Calculated properties

Compound & Symmetry & Case & measured & Method & Calculated energy band gap [eV] \\
\hline
MnSbTe3 & C2/m, monoclinic & - & - & r2SCAN+rVV10 & 0.0 \\
SbBN2 & R3m, rhombohedral & ε_biax = -2.4% in the (0001) plane & - & DFT (PBEsol) & 0.0 \\
CoRuSi4 & I41/amd & - & - & DFT (PBEsol) & 0.0 \\
AlScYN3 & Cm, monoclinic & +3% [010] uniaxial strain & - & HSE06 hybrid DFT & 1.4 \\
Au2PdAg & F-43m & on the lattice of Au2NiAg & - & DFT (PBE) & 0.0 \\
AgW3Ta & Cm, monoclinic & under an applied pressure of 2.5 GPa & - & SCAN & 0.0 \\
BaPbHf2O6 & Pmm2 & - & - & GW (G0W0@PBEsol) & 4.5 \\
Cd4SeTe3 & Pmm2 & - & - & AM05 & 0.6 \\
PdCo3 & Imm2, orthorhombic & AFM, alternating (100) planes & - & DFT (PBEsol) & 0.0 \\
Nb7TaC4N4 & C2, monoclinic & - & - & r2SCAN meta-GGA & 0.0 \\
Al2SeS & P-6m2 & P-6m2 order with 33% unlike pairs & - & HSE06@PBE & 2.0 \\
Ba8As4OH2 & I4/mmm & on the lattice of Ba8Sb4OH2 & - & HSE03 & 1.2 \\
InGaSeTe & R3m & - & - & r2SCAN+D3(BJ) & 0.4 \\
Zn3WN4 & Pm & - & Zn3WN4 (Pmn21): band gap = 4.0 eV (powder, diffuse reflectance) & DFT (PBEsol) & 0.2 \\
Na2Ba2H3F3 & P-4m2 & at 6 GPa & - & PBEsol+D3(BJ) & 3.5 \\
SrHF & F-43m & +1.5% biaxial strain in the (001) plane, other dimensions held & - & DFT-LDA & 4.2 \\